DFT results

WC predicts that WAs in P63mc has a calculated band gap of 0.00 eV. TPSS gives trigonal CoZnO₂ in P3m1 (remark: not the ground state) a calculated band gap of 0.00 eV. GW (G₀W₀@PBE) gives trigonal LaScO₃ in P3m1 (at 4 gigapascals) a calculated band gap of 5.43 eV. Experimentally, LaScO3 (Pnma) at ambient pressure has a band gap of 6.0 eV (onset of optical conductivity). LDA predicts that orthorhombic HfWO₄ in Cmmm (uniaxial [001] strain of -3%) has a calculated band gap of 0.00 eV. PBE0@PBE gives 1T-SnSSe a calculated band gap of 2.10 eV. Experiment gives SnSSe (alloy, P-3m1) a band gap of 1.59 eV (nanostructure, diffuse reflectance). BLYP predicts that willemite-II Si₃N₄ in I-43d (biaxial ε∥ = +1.5%, (111) plane) has a calculated band gap of 3.80 eV. When unstrained Si3N4 (amorphous) is measured, the band gap is 5.0 eV (approximate value). GGA-PBE gives orthorhombic CoNiCu in Fmm2 a calculated band gap of 0.00 eV. HSE06@PBE predicts that calcite LuBO₃ in R-3c (biaxial ε∥ = +2%, (0001) plane) has a calculated band gap of 7.03 eV. HSE06 predicts that trigonal Mo₂Se₃Te in P3m1 (uniaxial [11-20] strain of +1.2%) has a calculated band gap of 0.99 eV. Experimentally, Mo2Se3Te (alloy, P63/mmc) has an optical gap of 1.42 eV (1 layer, photoluminescence peak). GLLB-SC predicts that an isolated sheet of SnSe (remark: doubtful: the k-points may have missed a band edge, or a crossing of bands) has a calculated band gap of 1.45 eV. HSE06@PBE gives orthorhombic LiBiI₄ in Imma a calculated band gap of 2.35 eV. GGA-PBEsol gives orthorhombic HfZrCrN₃ in Imm2 (at 2 gigapascals) (remark: doubtful) a calculated band gap of 0.00 eV.